DFT results

r2SCAN gives KTi3Mo10S26 [P63/m, hexagonal] (remark: the magnetic order is undecided) a largest atomic magnetic moment of 0.33 Bohr magnetons, a saturation magnetisation μ_0M_s of 0.00 T and an energy change from FM to the most stable non-FM ordering of -1 meV per magnetic atom. r2SCAN predicts that Co<sub>3</sub>Ni<sub>2</sub>Pd [C2/m] has a largest atomic magnetic moment of 1.99 Bohr magnetons, a saturation magnetisation μ_0M_s of 1.26 T, an unsigned degree of spin polarisation at E<sub>F</sub> of 63 % and an energy change from FM to the most stable non-FM ordering of 15.7 meV per magnetic atom. r2SCAN predicts that MgTi4Ni5Pd10 [P4/m] (remark: the magnetic order is undecided) has a largest atomic magnetic moment of 0.19 Bohr magnetons, a saturation magnetisation μ_0M_s of 0.03 T, an unsigned degree of spin polarisation at E<sub>F</sub> of 56 % and an energy change from FM to the most stable non-FM ordering of 3 meV per magnetic atom. r2SCAN gives Mg<sub>2</sub>CoIr<sub>5</sub>B<sub>2</sub> [P4/mbm] a largest atomic magnetic moment of 2.30 Bohr magnetons, a saturation magnetisation μ_0M_s of 0.00 T, an unsigned degree of spin polarisation at E<sub>F</sub> of 0.00 % and an energy change from FM to the most stable non-FM ordering of -22 meV per magnetic atom. r2SCAN+rVV10 gives La<sub>3</sub>ScS [P4/nmm] (remark: the magnetic order is undecided) a largest atomic magnetic moment of 0.18 Bohr magnetons, a saturation magnetisation μ_0M_s of 0.04 T, an unsigned degree of spin polarisation at E<sub>F</sub> of 8 % and an energy change from FM to the most stable non-FM ordering of 0.0 meV per magnetic atom. r2SCAN gives Co<sub>3</sub>Rh<sub>8</sub>Ge<sub>4</sub> [P4/mmm] a largest atomic magnetic moment of 1.99 Bohr magnetons, a saturation magnetisation μ_0M_s of 0.44 T, an unsigned degree of spin polarisation at E<sub>F</sub> of 26 % and an energy change from FM to the most stable non-FM ordering of 22 meV per magnetic atom. r2SCAN gives NiAl<sub>6</sub>TiO<sub>12</sub> [R-3] a largest atomic magnetic moment of 1.62 Bohr magnetons, a saturation magnetisation μ_0M_s of 0.00 T and an energy change from FM to the most stable non-FM ordering of -1 meV per magnetic atom. r2SCAN+U+rVV10 predicts that inverse spinel copper(II) gallate [Imma] has a largest atomic magnetic moment of 0.72 Bohr magnetons, a saturation magnetisation μ_0M_s of 0.00 T and an energy change from FM to the most stable non-FM ordering of -3 meV per magnetic atom. r2SCAN+U predicts that Mg<sub>4</sub>NiO<sub>5</sub> [Ama2] has a largest atomic magnetic moment of 1.68 Bohr magnetons and an energy change from FM to the most stable non-FM ordering of -28 meV per magnetic atom. r2SCAN+U gives CuNiAsO<sub>4</sub> [Cmcm] a largest atomic magnetic moment of 1.72 Bohr magnetons, a saturation magnetisation μ_0M_s of 0.00 T and an energy change from FM to the most stable non-FM ordering of -6 meV per magnetic atom. r2SCAN+rVV10 predicts that GdIn<sub>17</sub>SnSe<sub>8</sub>S<sub>9</sub> [P3m1] (remark: the magnetic order is undecided) has a largest atomic magnetic moment of 6.96 Bohr magnetons, a saturation magnetisation μ_0M_s of 0.07 T and an energy change from FM to the most stable non-FM ordering of 0.0 meV per magnetic atom. HSE06+D3 predicts that TaB<sub>17</sub>N<sub>18</sub> [Cm] has a largest atomic magnetic moment of 0.43 Bohr magnetons and a saturation magnetisation μ_0M_s of 0.00 T. r2SCAN gives Sc<sub>7</sub>VPd<sub>40</sub>Sn<sub>8</sub> [I4/mmm] a largest atomic magnetic moment of 1.60 Bohr magnetons, a saturation magnetisation μ_0M_s of 0.00 T, an unsigned degree of spin polarisation at E<sub>F</sub> of 0.00 % and an energy change from FM to the most stable non-FM ordering of -14.1 meV per magnetic atom. r2SCAN predicts that CaGd3Tb4N8 [R-3m] (remark: 4f moments left out; the magnetic order is undecided) has a largest atomic magnetic moment of 6.91 Bohr magnetons, a saturation magnetisation μ_0M_s of 0.96 T, an unsigned degree of spin polarisation at E<sub>F</sub> of 99 % and an energy change from FM to the most stable non-FM ordering of 3 meV per magnetic atom. r2SCAN+rVV10 predicts that CoAl<sub>2</sub>Te<sub>4</sub> [P-3m1] (remark: the magnetic order is undecided) has a largest atomic magnetic moment of 1.23 Bohr magnetons, a saturation magnetisation μ_0M_s of 0.06 T, an unsigned degree of spin polarisation at E<sub>F</sub> of 100 % and an energy change from FM to the most stable non-FM ordering of 1 meV per magnetic atom. r2SCAN+D4 predicts that CrTe<sub>3</sub> (chromium tritelluride) [P-1] has a largest atomic magnetic moment of 3.00 Bohr magnetons, a saturation magnetisation μ_0M_s of 0.00 T, an unsigned degree of spin polarisation at E<sub>F</sub> of 0.00 % and an energy change from FM to the most stable non-FM ordering of -10 meV per magnetic atom. r2SCAN+U gives GeMo<sub>31</sub>O<sub>47</sub>N [P1] a largest atomic magnetic moment of 1.71 Bohr magnetons and a saturation magnetisation μ_0M_s of 0.04 T. r2SCAN predicts that La<sub>3</sub>Ge<sub>2</sub>Si [Cmcm] (remark: the magnetic order is undecided) has a largest atomic magnetic moment of 0.05 Bohr magnetons, a saturation magnetisation μ_0M_s of 0.02 T, an unsigned degree of spin polarisation at E<sub>F</sub> of 12 % and an energy change from FM to the most stable non-FM ordering of 1 meV per magnetic atom. r2SCAN+rVV10 gives Cu<sub>4</sub>MgO<sub>5</sub> [I4/m] a largest atomic magnetic moment of 0.58 Bohr magnetons, a saturation magnetisation μ_0M_s of 0.00 T and an energy change from FM to the most stable non-FM ordering of -38.8 meV per magnetic atom. HSE06 predicts that CuNb2O6 [C2/c] has a largest atomic magnetic moment of 0.77 Bohr magnetons, a saturation magnetisation μ_0M_s of 0.00 T and an energy change from FM to the most stable non-FM ordering of -3 meV per magnetic atom. r2SCAN predicts that Zr<sub>4</sub>Fe<sub>7</sub>Si [Pnnm] has a largest atomic magnetic moment of 2.74 Bohr magnetons, a saturation magnetisation μ_0M_s of 0.80 T, an unsigned degree of spin polarisation at E<sub>F</sub> of 20 % and an energy change from FM to the most stable non-FM ordering of 72 meV per magnetic atom. r2SCAN predicts that RuO2 [I4/m] has a largest atomic magnetic moment of 0.80 Bohr magnetons, a saturation magnetisation μ_0M_s of 0.00 T, an unsigned degree of spin polarisation at E<sub>F</sub> of 0.00 % and an energy change from FM to the most stable non-FM ordering of -59 meV per magnetic atom. r2SCAN predicts that Ta<sub>4</sub>CrSi<sub>3</sub> [I4/mcm] has a largest atomic magnetic moment of 2.35 Bohr magnetons, a saturation magnetisation μ_0M_s of 0.00 T, an unsigned degree of spin polarisation at E<sub>F</sub> of 0.00 % and an energy change from FM to the most stable non-FM ordering of -245 meV per magnetic atom. r2SCAN gives Ba<sub>8</sub>RuTa<sub>15</sub>O<sub>48</sub> [P312] (remark: the magnetic order is undecided) a largest atomic magnetic moment of 1.64 Bohr magnetons, a saturation magnetisation μ_0M_s of 0.03 T and an energy change from FM to the most stable non-FM ordering of 0.0 meV per magnetic atom. r2SCAN0 gives Er<sub>6</sub>MnAl<sub>5</sub>O<sub>18</sub> [P2<sub>1</sub>] (remark: 4f moments left out; the magnetic order is undecided) a largest atomic magnetic moment of 3.32 Bohr magnetons, a saturation magnetisation μ_0M_s of 0.16 T and an energy change from FM to the most stable non-FM ordering of 0.0 meV per magnetic atom. r2SCAN gives Eu<sub>3</sub>GaO [P2<sub>1</sub>/m] a largest atomic magnetic moment of 6.79 Bohr magnetons, a saturation magnetisation μ_0M_s of 0.00 T, an unsigned degree of spin polarisation at E<sub>F</sub> of 0.00 % and an energy change from FM to the most stable non-FM ordering of -10 meV per magnetic atom. r2SCAN predicts that Lu<sub>2</sub>Nb<sub>3</sub>N [P4/nmm] (remark: the magnetic order is undecided) has a largest atomic magnetic moment of 0.20 Bohr magnetons, a saturation magnetisation μ_0M_s of 0.01 T, an unsigned degree of spin polarisation at E<sub>F</sub> of 0.00 % and an energy change from FM to the most stable non-FM ordering of 1 meV per magnetic atom. r2SCAN+U+rVV10 gives FeO (ferrous oxide) [I4/mmm] a largest atomic magnetic moment of 3.37 Bohr magnetons, a saturation magnetisation μ_0M_s of 0.00 T and an energy change from FM to the most stable non-FM ordering of -54 meV per magnetic atom. As measured, FeO (Fm-3m) has an ordered moment of 4.03 μB (for Fe, for the composition Fe₀.₉₉O, at 8 K, by neutron diffraction, on a powder). r2SCAN gives GdZr<sub>6</sub>TaO<sub>16</sub> [P1] (remark: the magnetic order is undecided) a largest atomic magnetic moment of 6.81 Bohr magnetons, a saturation magnetisation μ_0M_s of 0.29 T and an energy change from FM to the most stable non-FM ordering of 0.0 meV per magnetic atom. r2SCAN predicts that La8Ni26Br3 [P2/m] (remark: the magnetic order is undecided) has a largest atomic magnetic moment of 0.47 Bohr magnetons, a saturation magnetisation μ_0M_s of 0.10 T, an unsigned degree of spin polarisation at E<sub>F</sub> of 57 % and an energy change from FM to the most stable non-FM ordering of 0.0 meV per magnetic atom. r2SCAN gives Lu2Ni17 [P63/mmc] a largest atomic magnetic moment of 0.64 Bohr magnetons, a saturation magnetisation μ_0M_s of 0.46 T, an unsigned degree of spin polarisation at E<sub>F</sub> of 68 % and an energy change from FM to the most stable non-FM ordering of 18 meV per magnetic atom. As measured, Lu2Ni17 (P63/mmc) has a saturation moment per atom of 0.263 μB (possible nickel contamination, not corrected). r2SCAN gives Bi<sub>4</sub>Rh<sub>6</sub>O<sub>19</sub> [P1] a largest atomic magnetic moment of 0.54 Bohr magnetons, a saturation magnetisation μ_0M_s of 0.00 T and an unsigned degree of spin polarisation at E<sub>F</sub> of 0.00 %.